Simulation summary

AlInN₂ (P-6m2), under 16 GPa pressure by DFT (PBE) => volume per atom 11.9 Å^3/atom
TaNO (C2/m) by PET-OMAD-S+D3(BJ) (machine-learned potential) => volume per atom 13.2 Å^3/atom; vs observed: volume 13.51 Å³/atom (diffraction)
CrAgDyO₄ (P4/nmm) by PBE+U => volume per atom 12.5 Å^3/atom
RuTaCN (P3m1) by r2SCAN meta-GGA => volume per atom 10.6 Å^3/atom
WAg3 (I4/mmm) by SevenNet-l3i5 (machine-learned potential) => volume per atom 17.4 Å^3/atom
NbMo3S7Se (P3m1), -0.5% biaxial strain in the (0001) plane by GFN1-xTB (tight binding) (remark: doubtful: it relaxed to a cell whose proportions differ from the given one's by over 8%) => volume per atom 17.4 Å^3/atom
FeTiO₄ (C222) by DFT (PBEsol) => volume per atom 10.8 Å^3/atom
Cd₂Ge₂S₃Te (Pmmm) by r2SCAN meta-GGA => volume per atom 22.0 Å^3/atom
FeLi₂Si₂O₆ (C2/c) by PBE+U => volume per atom 12.2 Å^3/atom
ScYO₃ (P6₃/mmc), (10-10) biaxial strain, ε = -1.2% by PET-MAD-S 1.6 (machine-learned potential) => volume per atom 13.3 Å^3/atom
Mn₄MgO₈ (F-43m) by MACE-MPA-0 (machine-learned potential) => volume per atom 11.7 Å^3/atom
Li2NbSe2 (P-4m2), P-4m2 order with 100% unlike pairs by DFT (PBEsol) => volume per atom 20.7 Å^3/atom